Computed values

Cr2 Ga1 O5 [#63] was studied in r2SCAN+rVV10, where its maximum on-site magnetic moment equals 2.04 μB, its saturation magnetization equals 0.68 T, its absolute DOS spin polarization at EF equals 100 % and its E(lowest non-FM order) − E(FM) equals 6 meV per magnetic atom.
Li1 Mn1 Te2 [#122] was studied in r²SCAN, where its maximum on-site magnetic moment equals 4.08 μB, its saturation magnetization equals 0.38 T, its absolute DOS spin polarization at EF equals 100 % and its E(lowest non-FM order) − E(FM) equals 89.7 meV per magnetic atom.
Ni3 Sc5 [#130] was studied in r²SCAN (remark: the magnetic order is undecided), where its maximum on-site magnetic moment equals 0.11 μB, its saturation magnetization equals 0.03 T, its absolute DOS spin polarization at EF equals 2 % and its E(lowest non-FM order) − E(FM) equals 3 meV per magnetic atom.
Ca2 Mn1 O10 Pt1 Si2 [#13] was studied in r²SCAN, where its maximum on-site magnetic moment equals 2.41 μB, its saturation magnetization equals 0.00 T and its E(lowest non-FM order) − E(FM) equals -36 meV per magnetic atom.
Within r²SCAN, CoIr2Pd [R3m] is found to have a maximum on-site magnetic moment of 2.13 μB, a saturation magnetization of 0.00 T, an absolute DOS spin polarization at EF of 0.00 % and an E(lowest non-FM order) − E(FM) of -9 meV per magnetic atom.
Within r2SCAN+U, Cu16 Mn1 O24 Sr7 [#1] (remark: the magnetic order is undecided) is found to have a maximum on-site magnetic moment of 4.28 μB, a saturation magnetization of 0.09 T and an E(lowest non-FM order) − E(FM) of -152.8 meV per magnetic atom.
Within r²SCAN, Gd2W3O12 [Pbcn] (remark: the magnetic order is undecided) is found to have a maximum on-site magnetic moment of 6.86 μB, a saturation magnetization of 0.00 T and an E(lowest non-FM order) − E(FM) of 0.0 meV per magnetic atom.
full-Heusler Ni2MnSn was studied in r²SCAN, where its maximum on-site magnetic moment equals 3.84 μB, its saturation magnetization equals 0.95 T, its absolute DOS spin polarization at EF equals 22 % and its E(lowest non-FM order) − E(FM) equals 83 meV per magnetic atom. In the lab, it shows a saturation magnetisation of 0.754 T (full Heusler, approximate value).
As8 Bi23 Mo1 Te24 [#8] was studied in r2SCAN+rVV10, where its maximum on-site magnetic moment equals 2.11 μB, its saturation magnetization equals 0.02 T and its E(lowest non-FM order) − E(FM) equals 1 meV per magnetic atom.
Within r2SCAN+rVV10, Ba3 Ir2 Mg1 [#227] (remark: the magnetic order is undecided) is found to have a maximum on-site magnetic moment of 0.08 μB, a saturation magnetization of 0.07 T and an absolute DOS spin polarization at EF of 11 %.
Within r²SCAN, B19 TiAu martensite is found to have a maximum on-site magnetic moment of 0.97 μB, a saturation magnetization of 0.00 T, an absolute DOS spin polarization at EF of 0.00 % and an E(lowest non-FM order) − E(FM) of -10 meV per magnetic atom. In the lab, it shows an ordered moment of 0.15 μB (for Ti, at 2 K, by neutron diffraction, on a polycrystal).
Fe2Pt3Al [P21/m] was studied in r²SCAN, where its maximum on-site magnetic moment equals 3.25 μB, its saturation magnetization equals 0.98 T, its absolute DOS spin polarization at EF equals 6 % and its E(lowest non-FM order) − E(FM) equals 43 meV per magnetic atom.